NiSnOS (P-1, No. 2) / r2SCAN shifted to the HSE06 gap / calculated offset of the absorption onset above the band gap 0.40 eV / direct absorption onset at α = 10 μm⁻¹ 2.09 eV / linear absorption coefficient (direct transitions, 589 nm) 11 per μm / ideal PCE at 0.5 μm absorber thickness (direct transitions only) 17.9 %
C12H16N2O4Se (C2, No. 5) / HSE06 / calculated smallest direct gap 5.16 eV / calculated band gap in the presence of spin-orbit coupling 5.16 eV
NaCu2F6 (C2/m, No. 12) / r2SCAN / nearest-neighbour Cu–F distance 1.89 Å / nearest-neighbour Na–F distance 2.30 Å
LiSrMgAu2 (I-4m2) / r2SCAN / nearest-neighbour Li–Au distance 2.74 Å / nearest-neighbour Mg–Au distance 2.74 Å / nearest-neighbour Sr–Au distance 3.31 Å
Ta4WMn5 (P4/mmm) / r2SCAN / nearest-neighbour W–Mn distance 2.59 Å / nearest-neighbour Ta–Mn distance 2.61 Å
BaMnIrO6 (P312) / r2SCAN+U / 5p orbital population per Ba atom (occupied states) 5.9 / normalized first moment of the occupied Ba 5p projected density of states about the VBM -11.01 eV / 3d orbital population per Mn atom (occupied states) 4.8 / normalized first moment of the occupied Mn 3d projected density of states about the VBM -4.32 eV / 5d orbital population per Ir atom (occupied states) 6.1 / normalized first moment of the occupied Ir 5d projected density of states about the VBM -5.02 eV
NaInI2 (R3m, No. 160) / r2SCAN+rVV10 shifted to the HSE06 gap / n(E ⊥ c) at 589 nm 2.35 / refractive index along the c axis at 589 nm 2.50
Ag3GaAl (Cmcm, No. 63) / r2SCAN / mean atomic volume 16.8 A^3/atom
Na4HgBr4 (I4/m, No. 87) / r2SCAN+rVV10 / hole effective mass m_h* in the (001) plane 4.6 mₑ / c-axis hole effective mass 6.1 mₑ
Mn(CO3)2 (R-3) / r2SCAN+U+rVV10 / electron DOS effective mass 16 mₑ / CB effective density of states at room temperature 1.7e+21 per cm³ / spacing of the two lowest conduction bands in the spin channel of the CBM 0.00 eV / spin splitting between the conduction band edges 0.74 eV / hole effective mass 3.1 mₑ / DOS effective mass m*_DOS (holes) 9.3 mₑ
LaB2C2 (I4/mcm, No. 140) / r2SCAN / resistivity × MFP, worst axis 23.4 ×10⁻¹⁶ Ω m²
AgAl4Te7 (Pmn2_1, No. 31) / r2SCAN+rVV10 / 4d orbital population per Ag atom (occupied states) 9.9 / occupied Ag 4d band center relative to the Fermi level -3.64 eV / 3p orbital population per Al atom (occupied states) 1.8 / 5s orbital population per Te atom (occupied states) 1.7 / occupied Te 5s band center relative to the Fermi level -10.97 eV / 5p orbital population per Te atom (occupied states) 4.4
Ba3Ta2Se8 (P2, No. 3) / r2SCAN+rVV10 shifted to the HSE06 gap / calculated offset of the absorption onset above the band gap 0.44 eV / direct absorption onset at α = 10 μm⁻¹ 1.92 eV / linear absorption coefficient (direct transitions, 589 nm) 24 per μm / ideal PCE at 0.5 μm absorber thickness (direct transitions only) 20.7 %
ZnAl2Te2Se2 (P1, No. 1) / r2SCAN+rVV10 / average atomic basin volume of zinc from Bader analysis 15.8 Å³ / average atomic basin volume of aluminum from Bader analysis 7.3 Å³ / average atomic basin volume of tellurium from Bader analysis 43.1 Å³ / average atomic basin volume of selenium from Bader analysis 36.4 Å³
Ag3CrF6 (R-3c, No. 167) / r2SCAN+U / bulk modulus 39 GPa
LaZn2Si2 (P4/mmm, No. 123) / r2SCAN / mean atomic volume 18.7 A^3/atom
Ho(OH)2Cl (P21/m) / r2SCAN+rVV10 / bulk modulus 61 GPa
SrLaSi3 (Cmcm, No. 63) / r2SCAN / R at λ = 450 nm 38 % / R at λ = 550 nm 39 % / R at λ = 633 nm 44 % / R at λ = 650 nm 45 %
K2PbCl2F2 (I4/mmm, No. 139) / r2SCAN+rVV10 / nearest-neighbour Pb–F distance 2.36 Å / nearest-neighbour Pb–Cl distance 2.86 Å / nearest-neighbour K–Cl distance 3.07 Å
Na4Si2Te5 (P-1) / r2SCAN+rVV10 / mean atomic volume 29.9 A^3/atom [lab value: Na4Si2Te5 (P21/c): volume 30.54 Å³/atom (293 K, diffraction)]
SrLaS2F (P4/nmm, No. 129) / r2SCAN / average atomic basin volume of strontium from Bader analysis 17.9 Å³ / average atomic basin volume of lanthanum from Bader analysis 21.9 Å³ / average atomic basin volume of sulfur from Bader analysis 33.9 Å³ / average atomic basin volume of fluorine from Bader analysis 13.8 Å³
RhPt3Al4 (R3) / r2SCAN / average atomic basin volume of rhodium from Bader analysis 21.7 Å³ / average atomic basin volume of platinum from Bader analysis 24.1 Å³ / average atomic basin volume of aluminum from Bader analysis 5.2 Å³
Mg2Zr2Ir3 (R-3m) / r2SCAN / 4d orbital population per Zr atom (occupied states) 3.1 / occupied Zr 4d band center relative to the Fermi level -2.91 eV / 5d orbital population per Ir atom (occupied states) 8.2 / occupied Ir 5d band center relative to the Fermi level -2.75 eV
Na3Tl3SnCl8 (R-3m) / r2SCAN + SOC / r²SCAN bandgap including SOC 2.47 eV
VMoS4 (P-6m2, No. 187) / r2SCAN+rVV10 / saturation magnetisation μ_0M_s 0.10 T / spin polarization at the Fermi level -56 %
CaPdZn (P-62m) / r2SCAN / resistivity × MFP, worst axis 17.5 ×10⁻¹⁶ Ω m²
Sr2Zn3In5 (P-4m2, No. 115) / r2SCAN / density of states at the Fermi level 0.31 per eV per atom
TaMoCo6 (Pmm2, No. 25) / r2SCAN / magnetization M 0.00 μB per atom
Ta3Ni7 (P-1, No. 2) / r2SCAN / mean net atomic charge of Ta from Bader analysis 1.32 e / mean net atomic charge of Ni from Bader analysis -0.56 e
Sc2W4Ge3C3 (C2/c) / r2SCAN / Sc 3d projected DOS at the Fermi level (states/eV per Sc atom) 0.37 / W 5d projected DOS at the Fermi level (states/eV per W atom) 0.76 / Ge 4s projected DOS at the Fermi level (states/eV per Ge atom) 0.025 / Ge 4p projected DOS at the Fermi level (states/eV per Ge atom) 0.24 / C 2p projected DOS at the Fermi level (states/eV per C atom) 0.095
Sc2ZrSn (P4/mmm, No. 123) / r2SCAN / EFG V_zz (Sc) -2.61 ×10²¹ V/m² / EFG asymmetry parameter η at the Sc site 0.46 / Sc quadrupolar coupling magnitude 13.9 MHz / highest Sc NQR frequency 2.91 MHz / EFG V_zz (Zr) -5.47 ×10²¹ V/m² / EFG asymmetry parameter η at the Zr site 0.00
Ni3PoO6 (R3, No. 146) / HSE06 / calculated smallest direct gap 1.40 eV / calculated band gap in the presence of spin-orbit coupling 1.30 eV